Simulation summary

CuAg3Al3 (R3m, no. 160) was studied in PET-OMat-S (machine-learned potential) (remark: without LO-TO splitting), where its highest zone-center phonon equals 299 cm⁻¹.

Ag2MgSnS4 (Ama2) was studied in evGW0@r²SCAN, where its calculated band gap equals 1.44 eV.

Mn2FeCo (Amm2) (+1% biaxial strain in the (001) plane) was studied in MEAM (force field), where its volume equals 12.0 Å³ per atom.

Within DFT (PBEsol), Mg2Hg3ZnS6 (P3m1) is found to have an electron effective mass of 0.09 electron masses.

TiCu4Al3 (P4/mmm, no. 123) was studied in PET-OMat-S (machine-learned potential) (remark: doubtful: it relaxed to a cell whose proportions differ from the given one's by over 8%), where its shear modulus (Hill average) equals 40.14 GPa, its Young's modulus (Hill average) equals 108.5 GPa, its elastic constant C11 equals 148.4 GPa, its elastic constant C12 equals 112.1 GPa, its elastic constant C13 equals 113.2 GPa and its elastic constant C33 equals 129.4 GPa.

Within DFT (PBEsol), Cu2ZnGeS2Te2 (C2, no. 5) is found to have a volume of 22.1 Å³ per atom.

Within PET-OMat-S (machine-learned potential), FeCu4Ni4 (I4/mmm, no. 139) is found to have a bulk modulus of 173 GPa.

Within SevenNet-l3i5 (machine-learned potential), RbScS2 (P6_3/mmc, no. 194) is found to have a volume of 24.5 Å³ per atom. As measured, RbScS2 (R-3m) has a volume of 23.98 Å³/atom (293 K, diffraction).

Rb3RhH6 (Fm-3m) was studied in LAK, where its electron effective mass equals 0.56 electron masses.

Within DFT (PBEsol), Ba2PbBi2 (Cmc2_1, no. 36) is found to have a formation energy of -0.72 eV per atom.

Within r2SCAN meta-GGA, LaPd3 (P63/mmc) is found to have a volume of 18.7 Å³ per atom. Experiment gives LaPd3 (Pm-3m) a volume of 18.98 Å³/atom (diffraction).

Within MACE-MPA-0 (machine-learned potential), ZnPtSn (F-43m, no. 216) is found to have a bulk modulus of 85 GPa.